Simulation summary

crystal, symmetry, case, method, remark, result, experiment
Ag2Nb4O11, C2/m, -, revPBE, -, theoretical energy gap 1.53 eV, Ag2Nb4O11 (R3c): band gap 3.1 eV
TaPtTe4, P2/m, -, rev-vdW-DF2, -, electronic DOS in a window of about ±0.2 eV centered on the Fermi energy 0.600 states/eV per atom, -
ordered PtGe0.25Si0.75, Pm, -, PET-OMat-S (machine-learned potential), -, formation energy -0.61 eV atom⁻¹, -
Na2FeO4, Cmcm, antiferromagnetic order between adjacent (001) planes, DFT-PBE, -, net magnetization 0.00 Bohr magnetons per atom, -
ScAlN2, R-3m, -, AM05, -, volume per atom 9.7 A^3/atom, -
cinnabar CdTe, -, -, r2SCAN+rVV10, doubtful: it includes the strain energy of another functional's geometry, energy difference ΔE vs. the rock salt (B1) structure -49.94 meV per atom, -
BiNiO3, P4mm, at 6 GPa, DFT-PBEsol, -, lattice parameter a 3.694 angstrom; lattice constant c 3.946 angstrom; crystal density 9.732 g/cc; mean nearest-neighbour distance 1.970 angstrom; average distance from the Ni site to its 5 nearest neighbors 1.872 angstrom, -
ordered GeSe0.25S1.75, -, 2D form, DFT-PBEsol, doubtful, ionization potential (IP) 6.13 eV, -
BaSrCoNiO5, Pmmm, at 4 GPa, PBE+U, "doubtful: the run may have ended in a false, metastable or unconverged electronic or spin state", net magnetization 0.55 Bohr magnetons per atom, -
ordered Cd0.5Zn0.5S0.75Se0.25, P3m1, -, PET-OMAD-S (machine-learned potential), -, min. optical phonon freq. at Γ (imag. as negative) 29.32 1/cm, -
MoRu2Al, Fm-3m, at the lattice parameters of NbRu2Al, DFT-PBEsol, -, stiffness matrix element C44 102.7 GPa; Poisson's ratio (Hill) 0.342; vL (polycrystal) 5.955 km/s; transverse elastic wave velocity in the polycrystal 2.922 km/s; Debye temperature from elastic wave velocities 402.1 K, -
AgInSe2, R-3m, -, DFT (LDA), -, formation energy -0.33 eV atom⁻¹, AgInSe2 (I-42d): formation enthalpy -241.8 kJ/mol